DFT results

PBEsol run on LiAgGa2S4 (I-4) (remark: without LO-TO splitting) finished: highest zone-center phonon frequency = 369 cm⁻¹
r2SCAN run on ordered Cd0.4Hg0.6Se (R3m) (remark: without LO-TO splitting) finished: highest zone-center phonon frequency = 188 cm⁻¹
PET-OMAD-S (machine-learned potential) run on ordered In0.6Ga0.4As0.8Sb0.2 (R3m), at 1.5 GPa (remark: without LO-TO splitting) finished: highest zone-center phonon frequency = 257 cm⁻¹
rVV10 run on Ge2In2STe4 (P-3m1) (remark: without LO-TO splitting) finished: highest zone-center phonon frequency = 178 cm⁻¹
EAM (force field) run on Pd4Au (Immm), +1% biaxial strain in the (010) plane (remark: without LO-TO splitting) finished: highest zone-center phonon frequency = 193 cm⁻¹
rVV10 run on AsGeSe (Pnna), +0.75% strain applied along the [010] axis (remark: without LO-TO splitting) finished: highest zone-center phonon frequency = 294 cm⁻¹
PBEsol run on ScTlSnBr6 (P312), +1.5% uniaxial strain along [1-100] (remark: without LO-TO splitting) finished: highest zone-center phonon frequency = 227 cm⁻¹
PBEsol run on BeMn2O3 (Imm2) (remark: not the ground state; without LO-TO splitting) finished: highest zone-center phonon frequency = 706 cm⁻¹
PBEsol run on cesium silver indium chloride double perovskite (Fm-3m) (remark: without LO-TO splitting) finished: highest zone-center phonon frequency = 276 cm⁻¹ [experiment: highest zone-centre phonon = 298 cm⁻¹ (powder, Raman spectroscopy)]
r2SCAN run on Zn2PtAg (Pmmm) (remark: without LO-TO splitting) finished: highest zone-center phonon frequency = 184 cm⁻¹
HSE06 run on D03-ordered triiron aluminide, +2% (001) biaxial strain, out-of-plane dimension fixed (remark: doubtful: the run may have ended in a false, metastable or unconverged electronic or spin state; without LO-TO splitting) finished: highest zone-center phonon frequency = 305 cm⁻¹
PBEsol run on RbLiZrF6 (P312) (remark: without LO-TO splitting) finished: highest zone-center phonon frequency = 568 cm⁻¹
PET-OMat-S (machine-learned potential) run on ordered Sn0.5Ge0.5 (P3m1) (remark: without LO-TO splitting) finished: highest zone-center phonon frequency = 224 cm⁻¹
PET-OMat-S (machine-learned potential) run on V2Fe (P-3m1), on the lattice of V2Ru (remark: without LO-TO splitting) finished: highest zone-center phonon frequency = 253 cm⁻¹
AM05 run on Br4CsIn2Tl (P2/m) (remark: without LO-TO splitting) finished: highest zone-center phonon frequency = 97 cm⁻¹
MACE-MPA-0 (machine-learned potential) run on AlBGaP3 (P3m1) (remark: without LO-TO splitting) finished: highest zone-center phonon frequency = 546 cm⁻¹